When Ag5CuSn2 in No. 25 (under uniaxial strain of -3% in the [100] direction) is calculated with SevenNet-l3i5 (machine-learned potential), the elastic strain energy is 2.385 meV atom⁻¹ and the uniaxial stress (+ tensile, − compressive) is -1.424 GPa.
When ordered WSi0.5Ge1.5 in No. 8 is calculated with PET-OMat-S (machine-learned potential) (remark: without LO-TO splitting), the highest phonon wavenumber at q = 0 (without LO–TO splitting) is 416 cm⁻¹.
We ran rev-vdW-DF2 on Nb3Ir3SnGeSi2 in No. 6 and found that its DOS within ~0.2 eV of EF is 0.655 states/eV per atom.
We ran DFT-r2SCAN on bismuth niobate in No. 2 (remark: without LO-TO splitting) and found that its highest phonon wavenumber at q = 0 (without LO–TO splitting) is 886 cm⁻¹. Experiment gives BiNbO4 (P-1) a highest zone-centre phonon of 900 cm⁻¹ (powder, Raman scattering at room temperature).
We ran PW91 on RuRh2Co3 in No. 156 and found that its net magnetization is 0.84 Bohr magnetons per atom.
We ran GFN1-xTB (tight binding) on NbWSe4 in No. 187 and found that its volume is 18.3 Å3/atom.
When As2OTe2 in No. 129 (P = 6 GPa) is calculated with PBE+D3(BJ) (remark: doubtful), the DOS within ~0.2 eV of EF is 0.137 states/eV per atom.
We ran DFT-HSE06 on a free-standing 2D crystal of arsenic triiodide and found that its theoretical min. direct gap is 3.011 eV.